Within HISS, a neutral S-on-P antisite defect in a sheet of CaPS3 (supercell of 40 atoms) is found to have a computed largest gap near EF of 1.840 eV, a computed energy gap between occupied and unoccupied states of 1.810 eV, a net μ_spin per cell of 1 μB and a largest local spin magnetic moment μ_spin of 0.164 μB. Within r2SCAN+rVV10, MgCu3Ga2(10-10) in P6_3/mmc (slab thickness = 3.6 Å) (remark: doubtful: it includes the strain energy of another functional's geometry) is found to have a specific surface energy of 1.52 J m-2. Within PBEsol, Co2Hf3Ge4 in C2/m is found to have a B0 of 158 GPa. In experiments on ZrPtGe (Pnma), the volume is 16.91 Å³/atom (295 K, diffraction). ZrPtGe in Pnma was studied in r2SCAN+SOC, where its average volume per atom equals 17.1 Å³/atom. Pt4Cu3Al in C2/m was studied in optPBE-vdW, where its DOS within ~0.4 eV of EF equals 0.433 states/eV per atom. Within PBEsol, Pb3CdS4 in Imm2 is found to have an average volume per atom of 24.3 Å³/atom. A neutral F vacancy (next to 1 Ga) in Ag2CrGaF8 in Cmmm (24-atom cell, from the pure elements) was studied in vdW-DF-cx (remark: doubtful: it includes the strain energy of another functional's geometry), where its formation energy equals 4.65 eV. SrAl2S2Se2 in Cccm was studied in LMBJ (remark: doubtful), where its CBM effective mass equals 0.56 m₀. Within HSE06, In6N2P3Sb in Pm is found to have a DOS within ~0.4 eV of EF of 0.064 states/eV per atom. Measurements on NbSe2 (P-6m2) find a volume of 22.24 Å³/atom (diffraction). Within rVV10, NbSe2 in Cmcm is found to have an average volume per atom of 23.1 Å³/atom. Sb-site Te in In4AlP3Sb2 in I-4m2 (1 in every 6 substituted) was studied in SevenNet-l3i5+D3(BJ) (machine-learned potential), where its substitutional energy equals -0.19 eV. Within HSE06, Y2AuP2O(110) in C2/m (slab thickness = 11.5 Å) is found to have a computed smallest direct gap of 0.910 eV.